Calculated properties

Crystal & Space group & Case & Theory & Remark & Result & observed \\
\hline
ZrTi₆Si₄ & R-3m & - & OFR2 & - & enthalpy of formation -0.63 eV/atom & - \\
MgPt₆Sn & P4/mmm & neutral Sn vacancy, 32 atoms/cell & MS0 & - & density of states within about 0.4 eV of the Fermi energy 0.672 states/eV per atom & - \\
delafossite PdCoO2 & R-3m & - & DFT (PBEsol) & - & atomic volume 10.1 Å^3/atom & - \\
Ru₃PtAl₄ & R-3m & - & PET-MAD-S 1.6 (machine-learned potential) & - & enthalpy of formation -0.90 eV/atom & - \\
Si₅C & P-3m1 & B substituting for C, 1 in every 6 substituted & r2SCAN meta-GGA & - & lattice parameter along the a axis 3.595 Å; c-axis lattice parameter 18.03 Å; ⟨dNN⟩ (dopant site, 4-fold coordination) 2.134 Å; relative change in volume per atom 0.422 % & - \\
zeta′-Au₅Sn & - & Ca substituting for Au (next to 10 Au and 2 Sn), 1 in every 20 substituted & HSE03 & - & density of states within about 0.4 eV of the Fermi energy 0.255 states/eV per atom & - \\
Cs₂AgPbCl₆ & Fm-3m & - & HSE06 hybrid DFT & - & density of states within about 0.4 eV of the Fermi energy 0.128 states/eV per atom & - \\
Pd2NiAu3Sn6 & C2/m & (110) surface, 8.1 Å film & r2SCAN meta-GGA & - & density of states within about 0.2 eV of the Fermi energy 0.508 states/eV per atom & - \\
Cd5HgTe6 & P1 & neutral Hg-on-Te antisite (site 1 of 6), 24-atom cell, from the pure elements & r2SCAN meta-GGA & - & formation enthalpy 2.82 eV & - \\
RuFe₂Al₃ & P4/mmm & - & r2SCAN meta-GGA & doubtful: it includes the strain energy of another functional's geometry & enthalpy of formation -0.33 eV/atom & - \\
Si₃As₄ & P-43m & neutral Si vacancy, 28 atoms/cell & r2SCAN meta-GGA & - & average nearest-neighbor outward relaxation at the defect site -0.601 Å; maximum host-atom displacement 0.801 Å & - \\
Sc₂ZrPd(110) surface & P4/mmm & 9.3 Å thin film & r2SCAN+SOC & - & surface energy γ 1.31 J/m^2 & - \\
LuMoN₃ & R3c & - & DSH & - & theoretical band-gap energy 2.24 eV & - \\
RuIr₂Cu₂Al₄ & C2 & Co substituting for Ru, 1 in every 4 substituted & HSE06 hybrid DFT & doubtful: the cell isn't fully relaxed & density of states within about 0.4 eV of the Fermi energy 0.415 states/eV per atom; spin polarization P close to the Fermi level -7.69 %; total magnetic moment per cell 4.613 μ_B; maximum site-projected spin moment 1.879 μ_B & - \\
zinc-blende magnesium telluride & - & Hf substituting for Mg, 1 in every 16 substituted & DFT-LDA & doubtful: the moment doesn't fit the electron count, so bands are partly filled on this k-mesh & total magnetic moment per cell 1.742 μ_B; maximum site-projected spin moment 0.915 μ_B & - \\
NbWS₂Se₂ & P3m1 & neutral Se vacancy (site 4 of 4), 48 atoms/cell & rVV10 & - & density of states within about 0.4 eV of the Fermi energy 0.345 states/eV per atom & - \\
WRuGe₂(110) surface & Fm-3m & 6.5 Å thin film & DFT (PBEsol) & - & density of states within about 0.2 eV of the Fermi energy 0.936 states/eV per atom & - \\
Ru₄FeGa₅(110) surface & P4/mmm & 8.4 Å thin film & r2SCAN meta-GGA & - & magnetization M 0.38 μ_B/atom & - \\
B4AsP3 & P-43m & - & LAK & - & effective mass of electrons 0.32 m₀ & - \\
ε-indium monoselenide & - & - & HSE06+D3(BJ) & - & theoretical widest gap in the density of states around EF 1.162 eV; theoretical HOMO-LUMO gap 1.162 eV & band gap 1.31 eV (4 K, near-band-edge photoluminescence peak) \\
BaCoAuP(100) surface & P4/nmm & 3.8 Å thin film & DFT (PBEsol) & - & density of states within about 0.2 eV of the Fermi energy 0.402 states/eV per atom; maximum site-projected spin moment 0.000 μ_B & - \\
ordered Sc₀.₅Al₀.₅N & - & film, in (001) orientation,, ≈8-Å-thick layer, film plane {100} in the underlying cubic frame, outermost Sc exchanged for Y & HSE12 & - & theoretical band-gap energy 0.45 eV & - \\
Ti₈C₄O₃ & C2/m & neutral Ti vacancy (next to 2 C and 3 O), 30 atoms/cell & HISS & - & density of states within about 0.4 eV of the Fermi energy 0.299 states/eV per atom & - \\
silver aluminum disulfide (AgAlS₂) & Pna2₁ & - & HSE06 hybrid DFT & - & theoretical band-gap energy 3.31 eV & AgAlS2 (chalcopyrite, I-42d): band gap 3.13 eV \\
CaAg₆Al₆ & C2/m & - & r2SCAN+SOC & - & density of states within about 0.4 eV of the Fermi energy 0.269 states/eV per atom & - \\
Y₃GaN & R-3m & - & r2SCAN meta-GGA & - & lattice parameter along the a axis 6.699 Å; c-axis lattice parameter 8.203 Å & - \\
Pt4Ni5 & I4/mmm & - & SevenNet-0 (machine-learned potential) & - & enthalpy of formation 0.03 eV/atom & - \\
TiMo2S3Se3 & Cm & sheet, 1 layer & DFT-LDA & - & theoretical minimum vertical band gap 0.401 eV & - \\
Sn4SbP2 & R-3m & - & TASK & doubtful & density of states within about 0.2 eV of the Fermi energy 0.278 states/eV per atom & - \\
ScMnRuSi2 & I-4m2 & - & PET-OMat-S (machine-learned potential) & - & lowest zone-center optical phonon frequency (negative if imaginary) 163.5 cm⁻¹ & - \\
Ag₂Cu₇Al₃ & Imm2 & neutral Ag antisite on the Al site (next to 2 Ag and 10 Cu), 36 atoms/cell & r2SCAN meta-GGA & - & density of states within about 0.4 eV of the Fermi energy 0.281 states/eV per atom & - \\
chalcopyrite copper aluminium diselenide & I-42d & Te substituting for Al, doped with 25% tellurium & HSE06 hybrid DFT & - & theoretical widest gap in the density of states around EF 0.356 eV; theoretical HOMO-LUMO gap 0.000 eV & undoped CuAlSe2 (I-42d): band gap 2.67 eV (direct) \\